crystal & space group & system & functional & result & lab value \\
\hline
rhombohedral ScY2GaN4 & R-3m, No. 166 & - & PBEsol & density 5.905 g/cm^3; mean distance to the closest neighbouring atom 2.276 angstrom; a-axis length 3.290 angstrom; lattice parameter c 31.37 angstrom; mean distance between the yttrium site and the 6 closest atoms 2.362 angstrom & - \\
3C-carborundum & - & uniaxially strained by +1.5% along [111] & LDA & atomic volume 10.3 Å³ per atom & unstrained SiC (F-43m): volume 10.35 Å³/atom (diffraction) \\